{"compound": "galena (PbS)", "space_group": "Fm3̄m", "system": "(001) face, 8.9 Å thick film", "method": "HSE06", "theoretical E_g (direct) [eV]": 1.428, "observed": "bulk PbS (rocksalt, Fm-3m): smallest direct gap = 0.41 eV (300 K)"}
{"compound": "ZnSiN2", "space_group": "P3m1", "system": "(11-20) surface, 6.1 Å film", "method": "PW91", "theoretical E_g (direct) [eV]": 1.319}
{"compound": "rhombohedral MoS₂", "system": "2D form, 4-layer-thick film", "method": "HSE06@PBE", "remark": "doubtful: the step to a band edge, which was taken from another method's bands, may not hold here", "theoretical E_g (direct) [eV]": 2.200}
{"compound": "ordered Sn₀.₅Si₀.₅O₂ (100)", "space_group": "Pmn2₁", "system": "5.9 Å thick film", "method": "HSE06@PBE", "theoretical E_g (direct) [eV]": 3.130}
{"compound": "ferroelectric LiNbO₃ (112̄0)", "system": "5.1 Å thick film", "method": "HSE06@PBE", "theoretical E_g (direct) [eV]": 5.502, "observed": "bulk LiNbO3 (R3c): smallest direct gap = 3.9 eV (single crystal, 298 K, direct transition)"}
{"compound": "wurtzite BeO", "space_group": "P63mc", "system": "(10-10) surface, 18.7 Å film", "method": "HSE06@PBE", "theoretical E_g (direct) [eV]": 7.423, "observed": "bulk BeO (wurtzite, P63mc): band gap = 10.6 eV"}
{"compound": "AlBN2", "space_group": "P3m1", "method": "LDA", "theoretical E_g (direct) [eV]": 5.310}
{"compound": "Bi₂Sb₂Se₃S₃", "space_group": "Cm", "method": "PBE+D3(BJ)", "remark": "doubtful: the gap is so narrow that the bands may be crossed or inverted", "theoretical E_g (direct) [eV]": 0.141}
{"compound": "CuInTe₂ (110)", "space_group": "I4̄2d", "system": "6.7 Å thick film", "method": "PBE", "theoretical E_g (direct) [eV]": 0.851, "observed": "bulk CuInTe2 (I-42d): band gap = 0.95 eV"}
{"compound": "half-Heusler TiNiSi", "method": "HSE03", "theoretical E_g (direct) [eV]": 1.587}
{"compound": "ordered W₀.₅Mo₀.₅Se₂", "space_group": "Pmma", "system": "2D form, layer number N = 1", "method": "HSE06", "theoretical E_g (direct) [eV]": 2.077, "observed": "bulk W0.5Mo0.5Se2 (alloy, P63/mmc): smallest direct gap = 1.6 eV (80 K, reflectance)"}
{"compound": "InN", "space_group": "F-43m", "method": "HSE06", "theoretical E_g (direct) [eV]": 0.388, "observed": "band gap = 0.61 eV (zincblende, direct)"}
{"compound": "SnS₂ (110)", "space_group": "I4̄2d", "system": "9.7 Å thick film", "method": "HSE06@PBE", "theoretical E_g (direct) [eV]": 2.676, "observed": "bulk SnS2 (CdI2 type, P-3m1): smallest direct gap = 2.88 eV (single crystal, forbidden direct transitions, optical absorption)"}
{"compound": "B1 AlN", "method": "HSE06", "theoretical E_g (direct) [eV]": 7.333, "observed": "AlN (F-43m): smallest direct gap = 5.93 eV (film, spectroscopic ellipsometry)"}
{"compound": "In₂GaAs₂Sb (010)", "space_group": "Cm", "system": "4.3 Å thick film", "method": "r2SCAN", "theoretical E_g (direct) [eV]": 1.751}
{"compound": "orthorhombic Ag₂SO₄ (010)", "system": "8.5 Å thick film", "method": "HSE06@PBE", "theoretical E_g (direct) [eV]": 3.215}
{"compound": "InGaSe2", "space_group": "R3m", "system": "sheet, 2 layers", "method": "HSE06@PBE", "theoretical E_g (direct) [eV]": 1.766}
{"compound": "Cs₂HfCl₆ (111)", "space_group": "Fm3̄m", "system": "11.9 Å thick film", "method": "r2SCAN", "theoretical E_g (direct) [eV]": 4.764, "observed": "bulk Cs2HfCl6 (Fm-3m): optical gap = 5.6 eV (powder, photoluminescence excitation maximum of the intrinsic 375 nm emission)"}
{"compound": "Ga₂AlP₂As (112̄0)", "space_group": "P3m1", "system": "7.8 Å thick film", "method": "HSE06@PBE", "theoretical E_g (direct) [eV]": 2.211}
{"compound": "chalcopyrite ZnGeP2", "space_group": "I-42d", "system": "(110) surface, 3.9 Å film", "method": "LDA", "theoretical E_g (direct) [eV]": 1.388, "observed": "bulk ZnGeP2 (I-42d): smallest direct gap = 2.39 eV (300 K, reflectance spectra)"}
{"compound": "zinc-blende GaP", "space_group": "F4̄3m", "method": "HSE06", "theoretical E_g (direct) [eV]": 2.566, "observed": "smallest direct gap = 2.78 eV (E0 end point of the alloy series)"}
{"compound": "ordered In₀.₅Al₀.₅N", "system": "(112̄0) surface slab, thickness ≈ 8 Å, indices referred to the ordered cell, Y substituted for the outermost In", "method": "HSE06", "theoretical E_g (direct) [eV]": 2.410}
{"compound": "AlNbO₄ (010)", "space_group": "Pbcn", "system": "5.6 Å thick film", "method": "PBE0", "theoretical E_g (direct) [eV]": 6.356}
{"compound": "ordered InAs₀.₅Sb₀.₅ (112̄0)", "space_group": "P3m1", "system": "9.1 Å thick film", "method": "LDA", "theoretical E_g (direct) [eV]": 0.788, "observed": "InAs0.5Sb0.5 (alloy, zinc blende, F-43m): band gap = 0.11 eV (film, 5 K, magneto-infrared transmission)"}
{"compound": "InGa₅As₆ (101̄0)", "space_group": "P31m", "system": "18.2 Å thick film", "method": "HSE06@PBE", "theoretical E_g (direct) [eV]": 1.455}
{"compound": "Si5C2Ge3", "space_group": "I-4m2", "system": "(100) surface, 3.6 Å film", "method": "rev-vdW-DF2", "remark": "doubtful: the gap is so narrow that the bands may be crossed or inverted", "theoretical E_g (direct) [eV]": 0.640}
{"compound": "ZrO2", "space_group": "P42/nmc", "system": "(100) surface, 3.6 Å film", "method": "HSE06@PBE", "theoretical E_g (direct) [eV]": 5.522, "observed": "ZrO2 (tetragonal, P42/nmc): smallest direct gap = 5.87 eV (film, nanostructure, 5 nm layers in Al2O3 nanolaminate, Al2O3 absorption subtracted, optical transmission and reflection)"}
{"compound": "ordered Ge₀.₅Si₀.₅O₂ (010)", "space_group": "Pc", "system": "21.4 Å thick film", "method": "HSE06@PBE", "theoretical E_g (direct) [eV]": 4.728}
{"compound": "Mg₃SSeTe", "space_group": "P3m1", "method": "r2SCAN", "theoretical E_g (direct) [eV]": 2.018}
{"compound": "B₄N₃P (010)", "space_group": "Cm", "system": "4.1 Å thick film", "method": "LDA", "theoretical E_g (direct) [eV]": 1.649}
{"compound": "wurtzite InSb (112̄0)", "system": "4.6 Å thick film", "method": "WC", "theoretical E_g (direct) [eV]": 1.447, "observed": "bulk InSb (cubic, F-43m): band gap = 0.18 eV (300 K)"}
{"compound": "In4P3As", "space_group": "Cm", "system": "(010) surface, 8.4 Å film", "method": "HSE06@PBE", "theoretical E_g (direct) [eV]": 1.969}